Compound & Space group & System & Method & Remark & Result & experiment \\
\hline
La$_7$Ag$_8$IrO$_{16}$ & R-3m, #166 & - & B3LYP & - & volume 19 Å³ per atom & - \\
Rb$_2$LiFeF$_6$(111) & Fm-3m, #225 & - & r2SCAN+U & - & ionization potential 6.3 eV & - \\
CoCu$_3$Al$_4$(001) & P4/mmm, #123 & - & r²SCAN & - & work function 4.5 eV & - \\
SbTe$_2$(10-11) & P-3m1, #164 & - & rev-vdW-DF2 & - & work function 4.8 eV & - \\
α-NiS & P63/mmc & - & r²SCAN & - & density 5.37 g/cm³; energy above competing phases -24 meV/atom; cohesive energy 4.29 eV/atom & density = 5.5 g/cm³ (NiAs type); NiS (phase not stated): cohesive energy = 189 kcal/mol \\
SrCu$_2$O$_2$ & I4$_1$/amd, #141 & - & r²SCAN & - & density 5.61 g/cm³; energy above competing phases 29 meV/atom; cohesive energy 4.58 eV/atom & density = 5.54 g/cm³ (single crystal, X-ray density, X-ray diffraction) \\
Li$_2$Sn$_2$Se$_3$ & P2$_1$/c, #14 & - & the study of doping limits (r2SCAN+rVV10, against HSE06's band edges) & - & n-type doping limit below the conduction-band bottom 0.603 eV & - \\
Na$_4$Ni$_5$O$_{10}$(10-3) & P-1, #2 & - & r2SCAN+U & - & surface energy 0.7 J/m² & - \\
BaAu$_2$Zn$_2$ & P4/nmm, #129 & - & r2SCAN+rVV10 & - & volume 22 Å³ per atom & - \\
Al$_{35}$MoN$_{36}$ & P3m1, #156 & - & HSE06 & - & calculated band gap 1.8 eV & - \\
Rb2AuCd & R3m & - & r2SCAN+rVV10 & - & volume 46 Å³ per atom & - \\
V$_{20}$PdSi$_4$C$_7$(112) & Cmm2, #35 & - & r²SCAN & - & surface energy 2.6 J/m² & - \\
S12A7 (Sr$_{12}$Al$_{14}$O$_{33}$) & I-4, #82 & O-site N ($\mathrm{N_{O}}$) & r2SCAN, against HSE06's band edges & - & defect's donor level, below the conduction-band bottom 1.56 eV; defect's deepest level, from the nearer band edge 1.28 eV; height of N's acceptor level above the valence-band top 1.28 eV & - \\
Mn$_6$Rh$_5$Ga & Cmmm, #65 & - & r²SCAN & - & bulk modulus 159 GPa & - \\
NiCu8 & I4/mmm & - & r²SCAN & - & bulk modulus 171 GPa & - \\
Mn$_2$FeB$_2$ & P4/mbm, #127 & - & r²SCAN & - & elongation of the equilibrium shape 1; flatness of the equilibrium shape 1.023; share of the equilibrium shape on its main form of face 36 %; mean surface energy of the equilibrium shape 2.76 J/m²; formation energy of a 5 nm particle -0.144 eV per atom; sphericity of the equilibrium shape 0.95 & - \\
cadmium iodide (CdI$_2$) & I-42d, #122 & (101) slab & r2SCAN+rVV10 & may be polar & surface energy 0.4 J/m² & - \\
Rb$_2$AgPS$_4$ & P-1, #2 & - & HSE06 & - & calculated band gap 3.4 eV & band gap = 2.6 eV (298 K, diffuse reflectance) \\
ZrGe2 & Cmcm & - & r²SCAN & - & energy of formation -0.6 eV per atom & - \\
Ba3In2O6 & I4/mmm & - & DD-r2SCANH with spin-orbit coupling & - & excess of the least direct gap over the band gap by DD-r2SCANH 0.74 eV & - \\
NiPdTe & P2$_1$/m, #11 & - & r²SCAN & - & density 9.71 g/cm³; cohesive energy 3.84 eV/atom; states at Fermi level 0.701 per eV per atom & - \\
Sr$_3$AlHO$_4$ & I4/mcm, #140 & - & r²SCAN & - & volume 14 Å³ per atom & - \\
ordered CdSe$_{0.25}$S$_{0.75}$ & Pmn2$_1$, #31 & S-site P ($\mathrm{P_{S}}$) & r2SCAN+rVV10, against HSE06's band edges & - & defect's acceptor level, above the valence-band top 0.82 eV; defect's deepest level, from the nearer band edge 0.82 eV & - \\
scheelite-type calcium molybdate & I4$_1$/a, #88 & - & an optimally tuned hybrid (PBE-based, with a spin-orbit correction) & - & calculated excess of the least direct gap over the band gap, by the optimally tuned hybrid 0.00 eV & - \\